Simulation summary

titanium vanadium nitride Ti₃V₂N₅ [No. 71] | PBEsol | atomic volume 9.0 Å³/atom
ordered SnS₁.₇₅Se₀.₂₅ [No. 156], ε_[0001] = +3%, uniaxial | PBE+D3(BJ) | atomic volume 23.5 Å³/atom
lithium antimonide [No. 221] | PET-OMat-S (machine-learned potential) | atomic volume 18.3 Å³/atom; vs experiment: Li3Sb (Fm-3m): volume 17.75 Å³/atom (diffraction)
Hf2Ti3N5 [R-3m], +2% biaxial strain in the (0001) plane | PBE | atomic volume 10.7 Å³/atom
ordered W₀.₆Mo₀.₄N [No. 187], ε_[11-20] = +0.8%, uniaxial | PET-MAD-S 1.6 (machine-learned potential) | atomic volume 10.2 Å³/atom
ZnSiN2 [R3m], at 6 GPa | PBEsol+D3 | atomic volume 10.0 Å³/atom
Ga2NP [Cm], +0.5% uniaxial strain along [001] | PBE+D3(BJ) | atomic volume 15.7 Å³/atom
alpha-lithium nitride, ε_biax = -1.5% in the (10-10) plane | PET-MAD-S 1.6 (machine-learned potential) | atomic volume 10.6 Å³/atom; vs experiment: unstrained Li3N (P6/mmm): volume 11.36 Å³/atom (diffraction)